Q: What does CAM-B3LYP give for Na₆Si₃OS₈ (space group P2₁/c) (geometry: r2SCAN)?
A: The computed min. direct gap is 7.52 eV.

Task: estimate the RPBE result for NaCl-type BaO.
Answer: computed min. direct gap 2.32 eV
Measurements on it find a smallest direct gap of 3.98 eV (NaCl type, single crystal, 2 K, direct gap at X point).

Task: estimate the r2SCAN-L result for HgCl (space group I4/mmm).
Answer: computed min. direct gap 3.13 eV

Q: What does r2SCAN0 give for W₂ZrO₈ (space group P2₁3)?
A: The computed min. direct gap is 6.48 eV.
When it is measured, the band gap is 4.0 eV (powder).

Task: estimate the QSGW result for TaKO₃ (space group Pm-3m) (geometry: r2SCAN).
Answer: computed min. direct gap 5.79 eV
In experiments on TaKO3 (Pm-3m), the smallest direct gap is 4.35 eV (single crystal, spectroscopic ellipsometry).

Q: What does r2SCANh give for Pb₄B₂O₁₀S (space group P2₁/c)?
A: The computed min. direct gap is 4.33 eV.
As measured, it has a band gap of 4.03 eV (monoclinic).

Q: What does HSEsol give for blythite (Mn₅Si₃O₁₂)?
A: The computed min. direct gap is 2.82 eV.

Task: estimate the rev-vdW-DF2 result for cubic Y₂O₃.
Answer: computed min. direct gap 4.12 eV
As measured, Y2O3 (Ia-3) has a band gap of 5.7 eV.